Computed values

Q: What does hybrid DFT (HSE06) give for GePd8S (space group P-4)?
A: The computed bandgap is 0.00 eV.

Task: estimate the r²SCANh result for NO2SmTi (space group Pc) (remark: 4f levels left out).
Answer: computed bandgap 2.90 eV

Task: estimate the hybrid DFT (HSE06) result for BiCo3Sn2TaTiV (space group Cm).
Answer: computed bandgap 1.37 eV

Task: estimate the hybrid DFT (HSE06) result for Ca5KSb3 (space group P4/nmm).
Answer: computed bandgap 0.35 eV

Task: estimate the hybrid DFT (HSE06) result for BaCs3O4PTe (space group Pmc2_1).
Answer: computed bandgap 3.28 eV

Q: What does hybrid DFT (HSE06) give for NbO(AsO4) (space group P4/n)?
A: The computed bandgap is 4.84 eV.

Q: What does hybrid DFT (HSE06) give for zinc cyanamide (space group R-3m)?
A: The computed bandgap is 3.48 eV.
In the lab, ZnCN2 (I-42d) shows a band gap of 4.32 eV (indirect gap).

Q: What does hybrid DFT (HSE06) give for GaHfO3 (space group P-31m)?
A: The computed bandgap is 3.81 eV.

Q: What does hybrid DFT (HSE06) give for GaAl3O6 (space group Ia-3)?
A: The computed bandgap is 6.19 eV.
In experiments on GaAl3O6 (alloy, R-3c), the band gap is 7.88 eV (film, XPS energy-loss onset).

Q: What does hybrid DFT (HSE06) give for ordered GeSe0.75S0.25 (space group Pm)?
A: The computed bandgap is 1.48 eV.
Experimentally, GeSe0.75S0.25 (alloy, Pnma) has a band gap of 1.27 eV (nanostructure, diffuse reflectance).

Task: estimate the DFT (r2SCAN) result for Ca3CdO4 (space group Pm-3m).
Answer: computed bandgap 1.83 eV

Q: What does r²SCAN+rVV10 give for As2CsPd4Zn2 (space group P4/mmm)?
A: The computed bandgap is 0.00 eV.

Task: estimate the DFT (r2SCAN) result for MnNi2Pd3 (space group P-3m1).
Answer: computed bandgap 0.00 eV

Task: estimate the hybrid DFT (HSE06) result for titanium pyrophosphate (space group P-1).
Answer: computed bandgap 4.75 eV

Q: What does hybrid DFT (HSE06) give for AgLi2S4Sb (space group I-42m)?
A: The computed bandgap is 2.54 eV.

Task: estimate the hybrid DFT (HSE06) result for PdGeTeO6 (space group P312).
Answer: computed bandgap 3.38 eV

Task: estimate the hybrid DFT (HSE06) result for AuClO12Ti6 (space group C2/c).
Answer: computed bandgap 3.20 eV

Task: estimate the DFT (r2SCAN) result for CoCuN32Ni14Th16 (space group I4/m).
Answer: computed bandgap 0.00 eV

Q: What does r²SCAN+rVV10 give for Cs2PtTe3 (space group Cmcm)?
A: The computed bandgap is 0.67 eV.

Q: What does DFT (r2SCAN) give for FeBe2 (space group P3m1)?
A: The computed bandgap is 0.00 eV.
In experiments on FeBe2 (P63/mmc), the band gap is 0 eV (a metal, no gap).

Task: estimate the hybrid DFT (HSE06) result for Ag2GdIr2LiO24S6 (space group Cc).
Answer: computed bandgap 4.09 eV

Task: estimate the GW (G0W0 from r²SCAN) result for Na7Ga9S16 (space group P1) (start: r²SCAN).
Answer: computed bandgap 3.74 eV

Task: estimate the DFT (r2SCAN) result for CuMoNbO6 (space group P2_1).
Answer: computed bandgap 0.79 eV

Q: What does hybrid DFT (HSE06) give for monoclinic lithium metatitanate?
A: The computed bandgap is 4.76 eV.

Task: estimate the DD-r²SCANH result for ErO19Ta7 (space group P-6c2) (remark: 4f levels left out).
Answer: computed bandgap 5.47 eV

Task: estimate the hybrid DFT (HSE06) result for AgBa2Li3Te4 (space group P-3m1).
Answer: computed bandgap 2.46 eV

Q: What does r²SCANh give for Cs8I8O48PoSn7 (space group P312)?
A: The computed bandgap is 3.02 eV.

Q: What does GW (G0W0 from r²SCAN) give for AgRhS2 (space group R-3m) (start: r²SCAN)?
A: The computed bandgap is 1.34 eV.

Q: What does DFT (r2SCAN) give for CsBa7Ir12O36(O2) (space group R3)?
A: The computed bandgap is 0.00 eV.

Task: estimate the hybrid DFT (HSE06) result for GaGeNaO4 (space group I-4).
Answer: computed bandgap 5.29 eV

Q: What does HSEsol give for Ag5Bi6Br36Cs12In (space group C2/m)?
A: The computed bandgap is 1.79 eV.

Q: What does hybrid DFT (HSE06) give for AgO6SbTe (space group P-31c)?
A: The computed bandgap is 1.90 eV.